{"formula": "zinc telluride (ZnTe)", "measured": "volume = 28.22 Å³/atom (diffraction)", "xc": "r2SCAN", "volume [Å³ per atom]": 28.6}
{"formula": "GeMo", "sg": "P2_13", "xc": "r2SCAN", "volume [Å³ per atom]": 15.4}